Simulation summary

formula	symmetry	system	theory	remark	calculated smallest direct gap [eV]	lab value
CsTlPb2F6	R3	-0.5% biaxial strain in the (0001) plane	PBE0@PBE	-	5.782	-
Ba2ScNbS6	Fm-3m	-	mBJ	-	0.551	-
Ru2Pb3	P-4c2	on the lattice of Ru2Sn3	GGA-PBEsol	doubtful: the gap is so narrow that the bands may be crossed or inverted	0.155	-
BP	R-3m	-	HSE06@PBE	-	3.303	BP (F-43m): smallest direct gap 4.25 eV (film, photo- and electroreflectance)
pyrite-type MgTe2	-	+0.75% biaxial strain in the (111) plane	HSE06@PBE	-	1.810	-
Ba2NF	P-3m1	+1.5% biaxial strain in the (0001) plane	HSE06@PBE	-	2.660	-
β-Si3N4	P63/m	-1.2% biaxial strain in the (0001) plane	GFN1-xTB (tight binding)	-	5.515	unstrained Si3N4 (Fd-3m): band gap 4.85 eV (powder, soft X-ray emission and absorption)
ZrPI	-	sheet, +2% biaxial strain in its plane	LDA	-	1.843	-
AgCu3O2	R-3m	-	PBE0	-	2.721	-
SiC	P63mc	+1% biaxial strain in the (0001) plane	GGA-PBEsol	-	2.962	unstrained SiC (cubic, F-43m): smallest direct gap 6.0 eV (300 K)
SnSiO4	Ima2	-	HSE06@PBE	-	4.359	-
Sc4In3N7	C2/m	+2% uniaxial strain along [010]	HSE	-	2.838	-
AsSbSTe2	-	atomically thin sheet, -1.5% biaxial strain in its plane	AM05	-	0.954	-
LiBiTi2O6	R3	+3% biaxial strain in the (0001) plane	GLLB-SC	-	4.509	-
B1 GaN	-	-	GGA-PBE	-	2.341	GaN (wurtzite, P63mc): band gap 3.42 eV
ZnTiO2Cl2	Pmm2	-	PBEsol0	-	4.237	-
h-BN	-	at 2 GPa	GFN1-xTB (tight binding)	-	2.876	BN (hexagonal (layered), P63/mmc): smallest direct gap 6.42 eV (film, 300 K, photocurrent excitation spectroscopy)
InAlS3	R3c	+1% biaxial strain in the (0001) plane	PBE0@PBE	-	3.353	-
NaLaTi2O6	Amm2	-2.4% biaxial strain in the (010) plane	GGA-PBEsol	-	2.010	-
ordered AgCl0.25I0.75	P3m1	-	LDA	-	0.853	-
FeOCl-type ZrNI	-	-	PBE0@PBE	-	3.119	-
BiSbTe3	R-3m	+1.5% uniaxial strain along [1-100]	PBE+D3(BJ)	doubtful: the gap is so narrow that the bands may be crossed or inverted	0.031	-
Ge4Se3Te	Pm	-	PBE0@PBE	-	1.728	-
Na6AsPO8	P23	at 5 GPa	RPBE	-	4.137	-
ordered Sn0.125Si0.875	I-42m	on the lattice of GeSi7	HSE06@PBE	-	1.058	-
GeSiC2	P63mc	on the lattice of SnSiC2	r²SCAN+D3(BJ)	-	2.974	-
Rb2Sn2O3	R-3m	+1% biaxial strain in the (0001) plane	AM05	-	1.328	-
In2NbSbO8	Cm	-	PBE0	-	4.622	-
InAlPAs	Pm	-	HSE06@PBE	-	1.689	-
anatase (TiO2)	-	at 6 GPa	HSE03	-	3.764	TiO2 (anatase, I41/amd) at ambient pressure: smallest direct gap 3.98 eV (experiment quoted from earlier work)
Ge3Si3N8	P-6	+3% uniaxial strain along [1-100]	HSE	-	4.443	-
MoSSe	P-3m1	-	HSE06@PBE	-	2.153	-